{"formula": "Ru2Rh2NiAl5", "case": "(110) film, about 8 Å thick, with Ir for the outermost Ru", "xc": "PBEsol", "density of states N(E) averaged over approximately E_F ± 0.2 eV [states/eV per atom]": 0.468}
{"formula": "O₂V(R)", "case": "iridium dopant on a vanadium site (Ir_V), 1 in every 8 substituted", "xc": "optB88-vdW", "density of states N(E) averaged over approximately E_F ± 0.4 eV [states/eV per atom]": 0.465, "spin polarization near the Fermi level [%]": 76.12, "total spin magnetic moment of the cell [μB]": 5.945, "maximum site-projected spin moment [μB]": 1.065}
{"formula": "Bi₄O₁₂Si₃", "sg": "I4̄3d", "case": "cadmium dopant on a bismuth site (Cd_Bi), 1 in every 8 substituted", "xc": "r2SCAN+D3(BJ)", "total spin magnetic moment of the cell [μB]": 1, "maximum site-projected spin moment [μB]": 0.069}
{"formula": "ordered In₀.₅Ga₀.₅Se", "sg": "P6̄m2", "case": "neutral vacancy on the indium sublattice (V_In) (next to 1 In and 3 Se), 48-atom supercell, elemental reference states", "xc": "r2SCAN+rVV10", "remark": "doubtful", "formation enthalpy [eV]": 2.9}
{"formula": "BCuSSe (010)", "sg": "Cc", "case": "3.6-Å-thick slab", "xc": "PBEsol+D3(BJ)", "E_vac − E_VBM [eV]": 5.6}
{"formula": "NbO₅Ta", "sg": "Pmc2₁", "xc": "BLYP", "ΔE_f [eV per atom]": -2.9}
{"formula": "Na₂PdS₂", "sg": "Cmc2₁", "case": "oxygen dopant on a sulfur site (O_S) (5-fold site), 1 in every 20 substituted", "xc": "HSE06", "cell parameter a [angstrom]": 3.514, "lattice parameter b [angstrom]": 10.36, "cell parameter along the c axis [angstrom]": 10.88, "average distance from the dopant site to its 2 nearest neighbors [angstrom]": 2.105, "relative change in volume per atom [%]": -1.433}
{"formula": "NbSe₇TeW₃", "sg": "P3m1", "case": "neutral vacancy on the tungsten sublattice (V_W) (site 2 of 3), cell size N_atoms = 48", "xc": "PBEsol+DMFT", "largest local d moment surviving at long times in the paramagnet [μB]": 0.250, "maximum short-time (τ = 0) d-shell moment [μB]": 1.711}
{"formula": "CuSn₄", "sg": "P4/nbm", "xc": "HSE06", "calculated bandgap energy [eV]": 0.0}
{"formula": "BeMgSe₂", "sg": "Cm", "case": "neutral vacancy on the magnesium sublattice (V_Mg) (site 2 of 2), 48-atom supercell, elemental reference states", "xc": "r²SCAN", "formation enthalpy [eV]": 5.0}
{"formula": "ordered InP₀.₄As₀.₆ (100)", "sg": "I4̄m2", "case": "4.2-Å-thick slab", "lab value": "InP0.4As0.6 (alloy, F-43m): band gap 0.79 eV (film, 77 K, photoluminescence)", "xc": "PBEsol", "calculated bandgap energy [eV]": 1.5}
{"formula": "As₂BaMnO₈ (100)", "sg": "C2/m", "case": "4.0-Å-thick slab", "xc": "PBEsol", "remark": "not the ground state", "conduction band minimum below the vacuum level [eV]": 6.4}
{"formula": "Pb₃S₄Sn", "sg": "Pm", "case": "copper dopant on a tin site (Cu_Sn), 1 in every 4 substituted", "xc": "vdW-DF2", "remark": "doubtful: it includes the strain energy of another functional's geometry", "ΔE_sub [eV]": 1.5}
{"formula": "In₂Pt₉W", "sg": "P4/mmm", "xc": "HSE06", "remark": "doubtful: it includes the strain energy of another functional's geometry", "ΔE_f [eV per atom]": -0.5}
{"formula": "ordered Hf₀.₂₅Zr₀.₂₅Ti₀.₅S₂", "sg": "C2/m", "case": "two-dimensional (2D) nanosheet, 1 layer thick", "xc": "r2SCAN+D3(BJ)", "cleavage energy E_cl [J/m2]": 0.4}
{"formula": "AlIn₂Te₄", "sg": "I4̄2m", "case": "germanium dopant on an indium site (Ge_In), 1 in every 8 substituted", "xc": "PBEsol", "cell parameter a [angstrom]": 6.923, "cell parameter along the c axis [angstrom]": 9.844, "average distance from the dopant site to its 4 nearest neighbors [angstrom]": 2.853, "relative change in volume per atom [%]": -0.455}
{"formula": "Al₅Co₂NiPtRu", "sg": "Amm2", "xc": "r²SCAN", "density of states N(E) averaged over approximately E_F ± 0.4 eV [states/eV per atom]": 0.414, "ΔH_mix relative to RuCo₂Ni₂Al₅ (Amm2) and RuCo₂Pt₂Al₅ (Amm2) [meV per atom]": 16.75}
{"formula": "Co₃Si₅V", "sg": "I4̄m2", "case": "palladium dopant on a cobalt site (Pd_Co) (next to 8 Si), 1 in every 12 substituted", "xc": "PET-OMat-S (machine-learned potential)", "ΔE_sub [eV]": 0.3}
{"formula": "Ag₂KSbSe₄", "sg": "I4̄2m", "case": "neutral vacancy on the silver sublattice (V_Ag), cell size N_atoms = 32", "xc": "mTASK", "remark": "doubtful: the result may have an error that comes from the set-up or the analysis", "calculated largest E_g near the Fermi energy [eV]": 1.052}
{"formula": "InTa₅", "sg": "C2/m", "case": "vanadium dopant on a tantalum site (site 1 of 3), 1 in every 20 substituted", "xc": "HSE06", "ΔE_sub [eV]": 0.0}
{"formula": "Cs₄CuRbSb₂", "sg": "R3̄m", "xc": "r²SCAN", "cell parameter a [angstrom]": 6.453, "cell parameter along the c axis [angstrom]": 29.43, "crystallographic density D_x [g/cm³]": 4.337, "mean distance to the closest neighbouring atom [angstrom]": 3.345, "minimum nearest-neighbour distance [angstrom]": 2.494}
{"formula": "Zr2TaC2N", "sg": "P3m1", "case": "B substituting for C (next to 3 Ta and 3 Zr), 1 in 8", "xc": "r²SCAN", "cell parameter a [angstrom]": 3.257, "cell parameter along the c axis [angstrom]": 7.980, "average distance from the dopant site to its 6 nearest neighbors [angstrom]": 2.290, "relative change in volume per atom [%]": 0.869}
{"formula": "Bi₃Co₂La₉Ni", "sg": "P3̄m1", "xc": "PBEsol+DMFT", "largest local d moment surviving at long times in the paramagnet [μB]": 0.057, "maximum short-time (τ = 0) d-shell moment [μB]": 1.390, "quasiparticle mass enhancement 1/Z": 1.027}
{"formula": "CsNaO₃Ti", "sg": "Cmcm", "case": "phosphorus dopant on an oxygen site (P_O) (6-fold site), 1 in every 18 substituted", "xc": "MACE-MPA-0 (machine-learned potential)", "ΔE_sub [eV]": 5.7}
{"formula": "Ti4AgAu3Zn8", "sg": "I4/mmm", "xc": "PBEsol", "ΔE_f [eV per atom]": -0.2}
{"formula": "Au₄CaMgY₂", "sg": "R3̄m", "case": "zirconium dopant on a calcium site (Zr_Ca), 1 in every 4 substituted", "xc": "r²SCAN", "cell parameter a [angstrom]": 4.965, "cell parameter along the c axis [angstrom]": 24.34, "average distance from the dopant site to its 8 nearest neighbors [angstrom]": 2.895, "relative change in volume per atom [%]": -0.358}
{"formula": "half-Heusler AsCdNa (110)", "case": "18.4-Å-thick slab", "xc": "HISS", "calculated bandgap energy [eV]": 0.8}
{"formula": "As₂BaNbRh (100)", "sg": "I4̄m2", "case": "10.2-Å-thick slab", "xc": "WC", "remark": "doubtful: it includes the strain energy of another functional's geometry", "surface energy γ [J/m2]": 1.4}
{"formula": "CoNi₂", "case": "slab model of the (001) surface, approximately 12 Å thick, {111} in cubic notation, with platinum replacing the outermost nickel", "xc": "HSE06", "calculated bandgap energy [eV]": 0.0}
{"formula": "K₂O₄U (001)", "sg": "I4/mmm", "case": "13.2-Å-thick slab", "xc": "r²SCAN", "conduction band minimum below the vacuum level [eV]": 1.9}
{"formula": "Cd₃Pb₄Se₈Sn", "sg": "Pm", "case": "neutral tin on the lead site (Sn_Pb) (site 1 of 4), cell size N_atoms = 32", "xc": "HSE12s", "calculated largest E_g near the Fermi energy [eV]": 0.710, "calculated HOMO-LUMO gap [eV]": 0.710}
{"formula": "CaO₆Y₂Zr", "sg": "R3", "case": "titanium dopant on an yttrium site (Ti_Y) (site 2 of 2), 1 in every 8 substituted", "xc": "MACE-MPA-0 (machine-learned potential)", "ΔE_sub [eV]": 2.1}